When a (10-10)-oriented surface of wurtzite indium antimonide (slab thickness = 12.1 Å) is calculated with DFT (PBE), the electron affinity is 4.05 eV. In experiments on InSb (F-43m), the electron affinity is 4.59 eV.

We ran PBE+D3(BJ) on ordered In0.25Ga0.75Se0.5S0.5 [P3m1, trigonal] and found that its lattice constant a is 3.749 Å and its lattice constant c is 15.77 Å.

We ran r2SCAN meta-GGA on Al2InB3As6 [Cm] and found that its mean electron effective mass is 0.11 m_e.

When a (11-20)-oriented surface of ordered Cd0.5Hg0.5Te [R3m, rhombohedral] (slab thickness = 9.4 Å) is calculated with r2SCAN meta-GGA, the ionization energy is 5.34 eV.